First-principles data

## CaRhGeSi$_{2}$ in I4mm, No. 107
r2SCAN+SOC results
average DOS within approximately ±0.2 eV of the Fermi level: 0.358 states/eV per atom

## rock-salt tantalum carbide
LDA results
average DOS within approximately ±0.2 eV of the Fermi level: 0.308 states/eV per atom
mean Fermi speed: 9.595 10⁵ m/s
orientationally averaged unscreened plasma frequency: 8.334 eV
orientationally averaged ρλ figure of merit: 6.887 10⁻¹⁶ Ω m²
observed: plasma energy = 7.9 eV (fit to optical phase data)

## Nb$_{2}$Pd$_{3}$ in Immm, No. 71, -3% axial strain in the [010] direction
HSEsol+SOC results
average DOS within approximately ±0.2 eV of the Fermi level: 0.556 states/eV per atom

## Ti$_{6}$N in P$\bar{3}$1m, No. 162, biaxially strained by +0.5% in the (0001) plane
WC results
average DOS within approximately ±0.2 eV of the Fermi level: 0.907 states/eV per atom